Computed values

Within r²SCAN, Ti3O in P-31c is found to have a dν/dP of the highest-wavenumber mode of 5.1 cm-1/GPa, a γ_i of the highest-frequency mode of 1.72, a minimum mode Grüneisen parameter γ_min (ω ≥ 50 cm-1) of 0.5 and an incompressibility of 166 GPa.
Ba5Se4S in Immm was studied in r2SCAN+rVV10, where its dν/dP of the highest-wavenumber mode equals 5.7 cm-1/GPa, its γ_i of the highest-frequency mode equals 1.21, its minimum mode Grüneisen parameter γ_min (ω ≥ 50 cm-1) equals -0.6 and its incompressibility equals 42 GPa.
When B2Cr (P6/mmm) is measured, the bulk modulus is 228 GPa. Within r²SCAN, AlB2-type B2Cr is found to have a dν/dP of the highest-wavenumber mode of 5.7 cm-1/GPa, a γ_i of the highest-frequency mode of 1.38, a minimum mode Grüneisen parameter γ_min (ω ≥ 50 cm-1) of 0.63 and an incompressibility of 222 GPa.
In the lab, AlCCr2 (P63/mmc) shows a bulk modulus of 138 GPa (polycrystal, ultrasonic speeds of sound). AlCCr2 in No. 160 was studied in r²SCAN, where its dν/dP of the highest-wavenumber mode equals 3.8 cm-1/GPa, its γ_i of the highest-frequency mode equals 0.96, its minimum mode Grüneisen parameter γ_min (ω ≥ 50 cm-1) equals 0.96 and its incompressibility equals 166 GPa.
kilchoanite (Ca3O7Si2) was studied in r²SCAN, where its dν/dP of the highest-wavenumber mode equals 5.3 cm-1/GPa, its γ_i of the highest-frequency mode equals 0.46, its minimum mode Grüneisen parameter γ_min (ω ≥ 50 cm-1) equals -1.9 and its incompressibility equals 91 GPa.
Within r²SCAN, Cu2O3Sr in No. 65 is found to have a dν/dP of the highest-wavenumber mode of 4.0 cm-1/GPa, a γ_i of the highest-frequency mode of 0.59, a minimum mode Grüneisen parameter γ_min (ω ≥ 50 cm-1) of -0.5 and an incompressibility of 90 GPa.
BiIn2S4 in No. 126 was studied in r2SCAN+rVV10, where its dν/dP of the highest-wavenumber mode equals 5.4 cm-1/GPa, its γ_i of the highest-frequency mode equals 0.33, its minimum mode Grüneisen parameter γ_min (ω ≥ 50 cm-1) equals -0.2 and its incompressibility equals 22 GPa.
Experiment gives B4Ir5 (I41/a) a bulk modulus of 310 GPa (powder, synchrotron XRD in diamond anvil cell). Within r²SCAN, B4Ir5 in No. 194 is found to have a dν/dP of the highest-wavenumber mode of 2.4 cm-1/GPa, a γ_i of the highest-frequency mode of 1.39, a minimum mode Grüneisen parameter γ_min (ω ≥ 50 cm-1) of 1.38 and an incompressibility of 315 GPa.